First-principles data

According to DD-RSH-CAM, monoclinic SO3 (space group P2_1/c) (+0.75% isotropic strain within the (001) plane) has a calculated smallest valence-to-conduction band gap at the same k-point of 10.99 eV. At the optB86b-vdW level, rhombohedral Ca2HgI4 (space group R-3m) shows a calculated smallest valence-to-conduction band gap at the same k-point of 3.350 eV. According to hybrid DFT (HSE06), orthorhombic BiInO3 (space group Pna2_1) (+1.2% isotropic strain within the (001) plane) has a calculated smallest valence-to-conduction band gap at the same k-point of 4.237 eV. According to PBE0, tetragonal In2GaAsP2 (space group I-4m2) (remark: doubtful: the cell isn't fully relaxed) has a calculated smallest valence-to-conduction band gap at the same k-point of 1.818 eV. At the DFT-PBEsol level, cubic LiBeZrAu (space group F-43m) shows a calculated smallest valence-to-conduction band gap at the same k-point of 0.927 eV. According to DFT-PBEsol, rhombohedral ordered BaS0.5Se0.5 (space group R-3m) (uniaxially strained by -2.4% along [0001]) has a calculated smallest valence-to-conduction band gap at the same k-point of 2.002 eV. At the hybrid DFT (HSE06) level, trigonal Cd4Zn4S7Se (space group P3m1) (in the Mg4Zn4S7Se lattice) shows a calculated smallest valence-to-conduction band gap at the same k-point of 1.958 eV. According to DFT-PBEsol, tetragonal ordered Ge0.75Si0.25 (space group P-4m2) (under an applied pressure of 4 GPa) has a calculated smallest valence-to-conduction band gap at the same k-point of 0.518 eV. At the hybrid DFT (HSE06) level, tetragonal CdSiN2 (space group I-42d) (under an applied pressure of 15 GPa) shows a calculated smallest valence-to-conduction band gap at the same k-point of 4.083 eV. At the DFT (LDA) level, monoclinic In2Al4AsP3Sb2 (space group C2) shows a calculated smallest valence-to-conduction band gap at the same k-point of 0.559 eV. At the PBE0 level, monoclinic ordered Sr0.5Ca0.5O2 (space group C2) (+3% isotropic strain within the (001) plane) shows a calculated smallest valence-to-conduction band gap at the same k-point of 6.276 eV. At the DD-r2SCANH level, tetragonal PbCl4 (space group I-42m) shows a calculated smallest valence-to-conduction band gap at the same k-point of 5.248 eV. At the MGGAC level, CsKNa2Se2 (space group P4mm) (on the lattice of CsKNa2S2) shows a calculated smallest valence-to-conduction band gap at the same k-point of 3.718 eV. At the hybrid DFT (HSE06) level, defect chalcopyrite CdGa2S4 (space group I-4) shows a calculated smallest valence-to-conduction band gap at the same k-point of 3.255 eV. As measured, it has a smallest direct gap of 3.25 eV (thiogallate, 300 K, forbidden transition, optical). According to DFT (LDA), monoclinic ZrS3 (space group P2_1/m) (uniaxially strained by -2% along [100]) has a calculated smallest valence-to-conduction band gap at the same k-point of 0.928 eV. As measured, unstrained ZrS3 (ZrSe3 type, P21/m) has a smallest direct gap of 2.57 eV (single crystal, E perpendicular to b, optical absorption). At the hybrid DFT (HSE06) level, Ag2Ga2SSe3 (space group C2) (+1.6% biaxial strain in the (001) plane) shows a calculated smallest valence-to-conduction band gap at the same k-point of 1.526 eV, a total energy per atom referenced to zero strain of 3.028 meV/atom and a mean in-plane normal stress in the tension-positive convention of 1.250 GPa. According to LC-ωPBE, monoclinic GaAl4BAs6 (space group Cm) (in the GaAl4BP6 lattice) has a calculated smallest valence-to-conduction band gap at the same k-point of 5.962 eV. At the DFT-PBEsol level, tetragonal KNa2AsO4 (space group I-42m) shows a calculated smallest valence-to-conduction band gap at the same k-point of 3.781 eV. According to LC-ωPBE, MgCd2Hg2Se5 (space group R3m) (remark: doubtful: differences from other cells or methods may come from unequal k-meshes, smearings or other settings) has a calculated smallest valence-to-conduction band gap at the same k-point of 6.322 eV. According to hybrid DFT (HSE06), trigonal LiIrS2 (space group P-3m1) has a calculated smallest valence-to-conduction band gap at the same k-point of 2.414 eV and a harmonic mean of the directional hole effective masses of 0.810 m₀. According to PBEsol+D3, tetragonal ordered Mg0.4Cd0.6Se (space group I-4m2) (+1% isotropic strain within the (001) plane) has a calculated smallest valence-to-conduction band gap at the same k-point of 1.416 eV. At the hybrid DFT (HSE06) level, orthorhombic ordered In0.25Al0.75N (space group Amm2) shows a calculated smallest valence-to-conduction band gap at the same k-point of 3.177 eV. According to BEEF-vdW, wurtzite MgSe (+0.75% isotropic strain within the (11-20) plane) has a calculated smallest valence-to-conduction band gap at the same k-point of 2.660 eV. In experiments on unstrained MgSe (zinc blende, F-43m), the band gap is 4.05 eV (300 K). At the GW (G₀W₀@HSE06) level, rhombohedral MgZn3SeTe3 (space group R3m) shows a calculated smallest valence-to-conduction band gap at the same k-point of 2.803 eV. At the DFT (LDA) level, monoclinic C2H6Zn (space group P2_1/c) shows a calculated smallest valence-to-conduction band gap at the same k-point of 4.372 eV. According to r2SCAN+D3(BJ), 1T-HfS2 (space group P-3m1) (at 1.5 GPa) has a calculated smallest valence-to-conduction band gap at the same k-point of 2.143 eV. According to HSE06+D3(BJ), trigonal ordered WS1.5Te0.5 (space group P3m1) (uniaxially strained by -1% along [11-20]) has a calculated smallest valence-to-conduction band gap at the same k-point of 1.444 eV. According to hybrid DFT (HSE06), alpha-cristobalite SiO2 (space group P4_12_12) (uniaxially strained by +2% along [001]) has a calculated smallest valence-to-conduction band gap at the same k-point of 7.358 eV, a total energy per atom referenced to zero strain of 0.876 meV/atom and a uniaxial stress σ (positive in tension) of 1.004 GPa. In the lab, unstrained SiO2 (P42/mnm) shows an optical gap of 8.75 eV (single crystal, 290 K, optical absorption threshold). According to hybrid DFT (HSE06), tetragonal AlB3N4 (space group P-4m2) (under an applied pressure of 12 GPa) has a calculated smallest valence-to-conduction band gap at the same k-point of 4.935 eV. At the rMS-RPBEl level, tetragonal ordered Mg0.75Cd0.25O (space group P4/mmm) (in the Mg3ZnO4 lattice) shows a calculated smallest valence-to-conduction band gap at the same k-point of 3.570 eV. According to r2SCAN+D3(BJ)-ATM+SOC, P2S3 (space group P21/c) (on the lattice of As2S3) has a calculated smallest valence-to-conduction band gap at the same k-point of 2.379 eV. According to DFT (r2SCAN), tetragonal ZnInAlS4 (space group I-4) (in the ZnGaAlS4 lattice) has a calculated smallest valence-to-conduction band gap at the same k-point of 2.925 eV.